Simulation summary

crystal; space group; system; method; remark; V/N [Å3/atom]; observed
KLaHf2O6; Fm-3m; pressure: 12 GPa; r2SCAN; -; 13.1; -
Cr2Tl; I4/mmm; +3% isotropic strain within the (001) plane; PBEsol; -; 14.9; -
In3GaPAs3; Pm; +1.2% biaxial strain in the (100) plane; PET-MAD-S 1.6+D3(BJ) (machine-learned potential); -; 26.2; -
Sc3GaAl2N6; Amm2; -2.4% isotropic strain within the (100) plane; PET-OMat-S+D3(BJ) (machine-learned potential); -; 11.4; -
Sc3BPb; Pm-3m; -; PBE; -; 20.6; volume = 19.75 Å³/atom (diffraction)
Cs4MnAs2Cl12; R-3m; -; PBEsol; -; 28.6; -
ordered Hf0.5Zr0.5O2; P2_1/m; -; PET-OMAD-S (machine-learned potential); -; 20.6; -
La2FeAlO6; R-3; -1.5% isotropic strain within the (0001) plane; CHGNet 0.3.0 (machine-learned potential); not the ground state; 11.6; -
ScTiO3; Pm-3m; at 4 GPa; LDA; -; 10.5; -
Al3SbAs2; P3m1; -; PBEsol; -; 25.0; -
Hf3Zr3N4O6; Cm; [010] axis strained uniaxially by +1%; r2SCAN; -; 14.1; -
ScPdC2; P4/nmm; -; PET-OMat-S (machine-learned potential); -; 12.2; -
ZnSnPb2O4; I4mm; -; rev-vdW-DF2; -; 18.8; -
Hf2GeSiTe2; P-4m2; +1% isotropic strain within the (001) plane; r2SCAN; doubtful: it relaxed to a cell whose proportions differ from the given one's by over 8%; 23.4; -
PtNi3GeSi3; Pm; -3% uniaxial strain along [100]; LDA; -; 12.6; -
Sn2Sc2Se5; Cm; -; PET-OMat-S (machine-learned potential); -; 26.7; -
Ga2NP; R3m; -; PET-OMat-S (machine-learned potential); -; 16.1; -
ordered Ta1.5Nb1.5Ga2; Amm2; -; PBE; -; 16.9; -
Y2AlSi2; Immm; -; r2SCAN; -; 20.3; volume = 20.17 Å³/atom (diffraction)
CaSb2TiS6; R3; -; PBEsol; -; 22.9; -
Rb2HgF4; I4/mmm; -; PBEsol; -; 20.6; -
AgCuO; Cmme; pressure: 2.5 GPa; PBE+D3; doubtful: it relaxed to a cell whose proportions differ from the given one's by over 8%; 15.0; -
Cd4HgTe5; I-4; -1% biaxial strain in the (001) plane; PBEsol; -; 34.0; -
RuCo4Si10; C2/m; -; PBE; -; 13.2; -